First-principles data

Mg1 S2 Se2 Zn3 (P3m1, #156) | PET-OMAD-S (machine-learned potential) | heat of formation: -0.85 eV atom⁻¹
NbS2 (P63/mmc), on the lattice of NbSe2 | r²SCAN+D3(BJ) | bulk modulus B: 24 GPa; vs experiment: unstrained NbS2 (phase not stated): bulk modulus 57 GPa
Co3 Mn1 (P-6m2, #187) | PBE (remark: doubtful) | DOS near EF (about ±0.2 eV): 1.348 states/eV per atom | average vF: 2.714 10⁵ m/s | spin polarization around the Fermi energy: 5.23 % | maximum site-projected spin moment: 1.496 μ_B; vs experiment: Co0.75Mn0.25 (alloy, Fm-3m): ordered moment 0.6 μB (for Co, average moment)
C1 N1 Nb1 Ta1 (P3m1, #156), -0.5% [1-100] uniaxial strain | PET-OMAD-S (machine-learned potential) | strain energy per atom: 0.272 meV per atom | axial stress under uniaxial loading (tensile positive): -1.827 GPa
C1 Cr3 Hf2 N4 (R-3m, #166), in the Hf2Ti3CN4 lattice | rSCAN | net spin moment: 0.87 μB/atom
ordered W0.875Mo0.125 (P-4m2, #115) | EAM (force field) | mean atomic volume: 16.6 Å³ per atom
Co5 Fe8 Ni3 (P2/m, #10) | MACE-MPA-0 (machine-learned potential) (remark: doubtful: it relaxed to a cell whose proportions differ from the given one's by over 8%) | lowest zone-center optical phonon frequency (negative if imaginary): 76.76 1/cm
Li2MoF6 (P42/mnm) | PBE+U | net spin moment: 0.22 μB/atom